DFT results

crystal  symmetry  system  theory  result  measured
iron chromite  Fd-3m  -  revTPSS  spin magnetic moment of Fe 3.11 μB; spin magnetic moment of Cr 2.34 μB  -
B2 AlSc  Pm-3m  on the r2SCAN structure  RPA  formation energy from the elements -0.46 eV atom⁻¹  -
tetragonal calcium tungstate  -  -  r²SCAN0  a 5.222 angstrom; length of lattice vector c 11.285 angstrom  a = 5.243, c = 11.374 Å (diffraction)
GeNa2S4Sr  R3c  on the r2SCAN structure  PBE0  theoretical smallest valence-to-conduction band separation at the same k-point 4.53 eV  band gap 3.8 eV (powder, optical absorption edge)